At the optB86b-vdW level, an atomically thin sheet of 4H(b)-Se2Ta (4 ML) (remark: doubtful) shows a WF of 5.59 eV.

According to PBE0@PBE, a (0 1 0)-oriented ordered Cd0.25Zn0.75O surface (No. 8) (5.0 Å thick) has an electron affinity of 4.06 eV.

According to DFT-r2SCAN, an atomically thin sheet of ordered W0.5Mo0.5TeS has a valence band maximum below the vacuum level of 5.14 eV.

At the DFT-PBE level, a Ga_Si center (site 3 of 3) in 6H-CSi (No. 186) (on 1 of 24 sublattice sites) shows a ΔE_sub of 2.48 eV.

At the DFT (LDA) level, P substituting for N (site 2 of 2) in HfWN (P31m) (1 in 9) shows a unit cell dimension a of 5.406 Å, a c lattice constant of 4.801 Å, a mean distance between the dopant and its 6 nearest neighbours of 2.529 Å and a relative change in mean atomic volume of 3.651 %.

According to PET-OMat-S (machine-learned potential), KMnS2 (C2/c) has a heat of formation of -0.92 eV atom⁻¹.

At the PBE+D3(BJ) level, a (0001)-oriented film of N4Si3 (approximately 7 Å thick, with As on the outermost N sites) shows an electron affinity of 4.14 eV.

As measured, CrCuS2 (R3m) has a band gap of 0.83 eV (nanostructure, UV-vis-NIR absorption). At the DFT-HSE06 level, a Br_S center (6-fold site) in CrCuS2 (No. 160) (on 1 of 14 sublattice sites) shows a computed largest eigenvalue gap in the neighborhood of the Fermi level of 1.131 eV, a computed energy gap between occupied and unoccupied states of 0.000 eV, a total magnetization of the cell of 22 μ_B and a highest spin magnetic moment among all atomic sites of 3.255 μ_B.

According to DFT (LDA), Fe3Ni3Au2 (P2/m) has an electronic density of states near the Fermi level (within about 0.4 eV) of 0.981 states/eV per atom, a degree of spin polarisation around E_F of -53.52 % and a highest spin magnetic moment among all atomic sites of 2.640 μ_B.

At the DFT-PBE level, GeMg2O4Zn (No. 10) shows a direction-averaged hole mass m_h (harmonic mean) of 1.287 m_0.

At the PBE+D3(BJ) level, an atomically thin sheet of 3R-S2W (No. 160) (3 ML) shows an energy of cleavage of 0.59 J/m².

As measured, bulk S2Sn (P-3m1) has a smallest direct gap of 2.88 eV (optical measurement). According to PBE0@PBE, a (0 0 1)-oriented S2Sn surface (No. 227) (13.2 Å thick) has a computed smallest valence-to-conduction band gap at the same k-point of 2.413 eV.

According to DFT-PBE, a (0 0 1)-oriented TaW2 surface (No. 69) (6.8 Å thick) has an electronic density of states near the Fermi level (within about 0.2 eV) of 0.886 states/eV per atom.

At the DFT (LDA) level, a (0 1 0)-oriented BiIn2Sb surface (No. 11) (9.7 Å thick) shows a WF of 4.33 eV.

In experiments on Co (Fm-3m), the volume is 11.13 Å³/atom (diffraction). At the MEAM (force field) level, dhcp Co (No. 194) shows a volume of 11.1 Å^3/atom.

According to DFT-PBEsol, a Ti_Ga center (site 3 of 3) in Al3As4Ga3P2 (No. 156) (on 1 of 9 sublattice sites) (remark: doubtful) has a total magnetization of the cell of 1 μ_B.

According to MACE-MPA-0 (machine-learned potential), Ag2Co3Cu2Rh (No. 1) has a heat of formation of 0.25 eV atom⁻¹.

At the DFT-PBE level, a (3 1 1)-oriented Mn surface (No. 225) (13.6 Å thick) (remark: doubtful) shows an electronic density of states near the Fermi level (within about 0.2 eV) of 1.452 states/eV per atom.

At the MS2 level, a (1 0 0)-oriented O4TaY surface (No. 119) (8.0 Å thick) (remark: doubtful: it includes the strain energy of another functional's geometry) shows a surface energy per unit area of 0.68 J/m².

According to PBE+D3(BJ), a sheet of Sn4Se3S5 (Cm) (2 layers) has an avg. NN distance r_NN of 2.622 Å, a separation of the outermost nuclei along the surface normal of 9.204 Å and an average interlayer spacing of 5.936 Å.

Measurements on InAs (F-43m) find a band gap of 0.36 eV (cubic, 300 K). At the DFT-HSE06 level, zinc-blende InAs (F-43m) shows a computed bandgap energy of 0.46 eV.

At the PBE0@PBE level, Hf2S3Se3Zr (No. 156) shows a computed largest eigenvalue gap in the neighborhood of the Fermi level of 2.163 eV and a computed energy gap between occupied and unoccupied states of 2.163 eV.

According to DFT-HSE06, ordered Hf0.25Zr0.75O2 (No. 115) has a computed largest eigenvalue gap in the neighborhood of the Fermi level of 5.763 eV and a computed energy gap between occupied and unoccupied states of 5.763 eV.

According to MACE-MPA-0 (machine-learned potential), a neutral Zr-on-Hf antisite in HfZrC2 (R-3m) (28-atom cell, from the pure elements) has an E_form of 0.31 eV.